First-principles data

PBE+D3(BJ) gives a free-standing 2D crystal of PtSeTe (P3m1) (1L nanosheet) (remark: doubtful) an E_vac − E_F of 4.95 eV.
HSE06 predicts that a cobalt-on-manganese substitution in H2MnO2 (C2/m) (1/6 substitution) has a calculated energy gap between occupied and unoccupied states of 3.051 eV, a net spin magnetisation per cell of 2 μ_B and a maximum site-projected spin moment of 4.601 μ_B.
r2SCAN gives a neutral N-on-Ga antisite in ScGaN2 (R-3m) (28-atom cell, from the pure elements) an E_form of 5.62 eV.
r²SCAN+D3(BJ) gives WMoTeSSe2 (Pm) a formation energy per atom of -0.63 eV per atom.
PBE predicts that 4H-elemental silver (P6_3/mmc) has a lattice parameter a of 2.919 Å and a cell parameter along the c axis of 9.669 Å. As measured, it has a = 2.886, c = 10 Å (diffraction).
PBEsol gives the neutral nitrogen self-interstitial in Ga2NP (R3m) (relative to the pure elements, supercell of 28 atoms) an E_form of 2.02 eV.
HSE06@PBE gives WMoS3Te (P3m1) a calculated width of the largest electronic gap close to E_F of 0.991 eV and a calculated energy gap between occupied and unoccupied states of 0.991 eV.
PBEsol gives an antimony-on-calcium substitution in hydrophilite (calcium chloride) (doped with 25% antimony) a net spin magnetisation per cell of 1 μ_B and a maximum site-projected spin moment of 0.365 μ_B.